Calculated properties

hcp magnesium (No. 194)
functional: r²SCAN, at 300 K with vibrations
mean atomic volume: 23.1 A^3/atom
experiment: volume = 23.24 Å³/atom (diffraction)

chalcopyrite magnesium silicon phosphide
functional: revPBE
mean atomic volume: 21.6 A^3/atom
experiment: volume = 20.65 Å³/atom (diffraction)

BaTm2CuO5 (Pnma)
functional: B3LYP
mean atomic volume: 13.6 A^3/atom
experiment: volume = 13.28 Å³/atom (diffraction)

alpha-samarium
functional: r2SCAN meta-GGA
mean atomic volume: 34.5 A^3/atom
experiment: volume = 33.12 Å³/atom (diffraction)